Calculated properties

## HfSeTe (P3m1, #156), uniaxial strain ε = +3% along [1$\bar{1}$00]
PBE+D3(BJ) results
cell volume per atom: 27.0 Å^3/atom

## gamma-indium(III) sulfide (P$\bar{3}$m1, #164), +2% (0001) biaxial strain
PET-OMat-S+D3(BJ) (machine-learned potential) results
cell volume per atom: 22.8 Å^3/atom
experimental value: unstrained In2S3 (R-3c): volume = 21.83 Å³/atom (diffraction)

## SiAsCl (Ima2, #46), at a pressure of 1 GPa
PBE+D3(BJ) results
cell volume per atom: 24.9 Å^3/atom

## hydrophilite (calcium chloride), +1% (100) biaxial strain
DFT-PBEsol results
cell volume per atom: 27.4 Å^3/atom
experimental value: unstrained CaCl2 (Pnnm): volume = 28.09 Å³/atom (diffraction)

## RuNi$_2$Ge$_6$ (P$\bar{3}$m1, #164)
DFT-PBEsol results
cell volume per atom: 15.7 Å^3/atom

## NbW$_2$TiO$_8$ (Cmmm, #65)
PET-OMat-S (machine-learned potential) results
remark: doubtful: it relaxed to a cell whose proportions differ from the given one's by over 8%
cell volume per atom: 12.0 Å^3/atom

## InBiSe (P3m1, #156), +0.8% (0001) biaxial strain
PBE+D3(BJ) results
cell volume per atom: 27.7 Å^3/atom

## Na$_2$Ni$_2$CS (P4mm, #99)
PET-MAD-S 1.6 (machine-learned potential) results
remark: doubtful: it relaxed to a cell whose proportions differ from the given one's by over 8%
cell volume per atom: 18.1 Å^3/atom

## TiHfCN (R3m, #160), uniaxial strain ε = -1% along [11$\bar{2}$0]
DFT-PBE results
cell volume per atom: 11.0 Å^3/atom

## ordered Zr$_{0.5}$Ti$_{0.5}$Si (Pmmm, #47), at a pressure of 16 GPa
DFT-r2SCAN results
cell volume per atom: 14.6 Å^3/atom

## La$_3$FeAl$_2$O$_9$ (P4/mmm, #123), +1% (110) biaxial strain
DFT-PBEsol results
cell volume per atom: 11.0 Å^3/atom

## PbSi$_4$C$_7$ (P$\bar{6}$, #174), at a pressure of 3 GPa
DFT (LDA) results
cell volume per atom: 12.4 Å^3/atom

## Pb$_2$HfTiO$_6$ (P4mm, #99), +1.6% (110) biaxial strain
DFT-PBEsol results
cell volume per atom: 13.6 Å^3/atom

## PdAuPb$_4$ (I422, #97), +1.2% (001) biaxial strain
PET-MAD-S 1.6 (machine-learned potential) results
cell volume per atom: 25.2 Å^3/atom

## C54 titanium disilicide (Fddd, #70), +1.2% (001) biaxial strain
MACE-MPA-0 (machine-learned potential) results
cell volume per atom: 14.3 Å^3/atom
experimental value: unstrained TiSi2 (Fddd): volume = 14.14 Å³/atom (diffraction)

## GeSi7 (P-43m), -2.25% biaxial strain in the (001) plane
Tersoff (force field) results
cell volume per atom: 19.9 Å^3/atom

## Ga$_6$InAs$_3$Sb$_4$ (R3m, #160)
PBE+D3(BJ) results
cell volume per atom: 27.4 Å^3/atom

## Pb2ZrTiO6 (P4/mmm), started as Cmmm
DFT-PBE results
cell volume per atom: 13.6 Å^3/atom

## TaIrO$_4$ (P2$_1$/c, #14)
RPBE results
cell volume per atom: 11.8 Å^3/atom

## SnGeS$_2$Te$_2$ (Pm, #6), at a pressure of 1.5 GPa
r²SCAN+D3(BJ) results
cell volume per atom: 24.7 Å^3/atom

## FeZn3C4 (Immm), at 4 GPa
SevenNet-0 (machine-learned potential) results
remark: doubtful: it relaxed to a cell whose proportions differ from the given one's by over 8%
cell volume per atom: 9.7 Å^3/atom

## Ti$_7$C$_3$N$_4$ (R3m, #160), +1.5% (11$\bar{2}$0) biaxial strain
PET-MAD-S 1.6 (machine-learned potential) results
cell volume per atom: 10.0 Å^3/atom

## Ti7NiSi8 (Pm)
MACE-MPA-0 (machine-learned potential) results
cell volume per atom: 14.4 Å^3/atom

## B2 rhodium aluminide (Pm$\bar{3}$m, #221)
DFT-PBEsol results
cell volume per atom: 13.3 Å^3/atom